Computed values

Within PBEsol, a nanosheet of TiSSe (+3% in-plane uniaxial strain perpendicular to the shortest lattice vector) is found to have a work function of 5.5 eV.
cubic GeTe (Fm-3m) was studied in MACE-MPA-0 (machine-learned potential), where its formation energy equals -0.1 eV per atom. As measured, GeTe (R3m) has a formation enthalpy of -32.64 kJ/mol (298 K).
Within PBE, NiNaKF₄ (Fmm2, orthorhombic) (-2% biaxial strain parallel to (110)) is found to have a largest spin moment on one atom of 1.579 μB, an energy relative to the unstrained cell of 3.664 meV/atom and a mean in-plane stress, positive in tension of -1.776 GPa.
KAg2PS4 (I-42m) was studied in HSE06@PBE, where its calculated band gap equals 2.4 eV. When it is measured, the optical gap is 2.92 eV (at an unstated temperature, from a Tauc plot).
Within PBE, NiFe₂Co (P4/mmm, tetragonal) is found to have a volume of 11 Å³ per atom.
Within AM05, Zn2SeTe (R3m) is found to have a volume of 26 Å³ per atom.
Within PBE, Pd₃Mg (Cmmm, orthorhombic) (-2.4% [001] uniaxial strain) is found to have a calculated band gap of 0.0 eV.
Within PBEsol, InTi₂C MAX phase (under 9 GPa) (remark: without LO-TO splitting) is found to have a highest zone-center phonon of 688 cm⁻¹.